DFT results

Q: What does GGA-PBEsol give for an yttrium dopant on a hafnium site (Y_{Hf}) (4-fold site) in ordered HfSn0.5Si0.5O4 (I-4m2, no. 119) (on 1 of 4 sublattice sites)?
A: The total spin magnetic moment of the cell is 0.987 μB and the maximum site-projected spin moment is 0.072 μB.

Q: What does GGA-PBE give for Al2NP (11-20) (R3m, no. 160) (3.4 Å thick)?
A: The mean nearest-neighbor separation is 1.934 Å, the geometric slab thickness excluding atomic radii is 2.657 Å and the minimum atomic pair distance r_min is 1.808 Å.

Q: What does LDA give for a (001)-oriented surface of zirconium dodecaboride (ZrB12) (Fm-3m, no. 225) (11.1 Å thick)?
A: The work function Φ is 5.48 eV.

Q: What does LDA give for a neutral gold vacancy defect (Vac_{Au}) in AuCaAs (P63/mmc, no. 194) (24-atom cell, μ_i = μ_i(pure element)) (remark: doubtful: it includes the strain energy of another functional's geometry)?
A: The formation enthalpy is 0.98 eV.

Q: What does SevenNet-0+D3(BJ) (machine-learned potential) give for 4H-silicon carbide?
A: The V/N is 10.3 Å³/atom.
When SiC (27-layer polytype, R3m) is measured, the volume is 10.34 Å³/atom (diffraction).

Q: What does GGA-PBE give for a neutral lithium vacancy defect (Vac_{Li}) in ferroelectric lithium tantalate (40-atom simulation cell)?
A: The calculated widest band gap in the vicinity of the Fermi level is 3.556 eV and the calculated highest occupied to lowest unoccupied eigenvalue gap is 0.000 eV.
When undoped LiTaO3 (R3c) is measured, the band gap is 4.8 eV.

Task: estimate the PET-OMat-S (machine-learned potential) result for a neutral nitrogen vacancy defect (Vac_{N}) (site 1 of 4) in tin nitride (Sn3N4) (P31c, no. 159) (Sn-rich limit, 28-atom supercell).
Answer: formation enthalpy 1.42 eV

Q: What does HSEsol give for ordered Ge0.8Si0.2 (Imm2, no. 44)?
A: The calculated energy band gap is 1.00 eV.
Measurements on Ge0.8Si0.2 (diamond, random alloy, Fd-3m) find a band gap of 0.85 eV (300 K).

Q: What does PBE+D3(BJ) give for a free-standing 2D crystal of ordered Hf0.5Ti0.5Se2 (C2/m, no. 12) (2 layers thick)?
A: The cleavage energy E_cl is 0.50 J m-2.

Q: What does GGA-PBE give for NiSi (Pmmn)?
A: The unit cell dimension a is 3.008 Å, the cell length b is 3.295 Å, the c-axis lattice parameter is 4.717 Å, the volumetric mass density is 6.163 g cm⁻³, the mean nearest-neighbor separation is 2.355 Å and the minimum atomic pair distance r_min is 2.355 Å.
In experiments on it, a = 3.021 Å (synchrotron powder XRD, on the paper's own axes). In experiments on NiSi (orthorhombic, Pnma), the density is 5.92 g/cm³ (theoretical density).

Task: estimate the LDA result for β-cobalt (111) (10.0 Å thick).
Answer: magnetic moment per atom 1.64 μ_B/atom

Q: What does r²SCAN give for a neutral Ta vacancy (site 2 of 2) in TiTaNbO6 (C2/m) (36-atom cell)?
A: The density of states N(E) averaged over approximately E_F ± 0.4 eV is 0.172 states/eV per atom.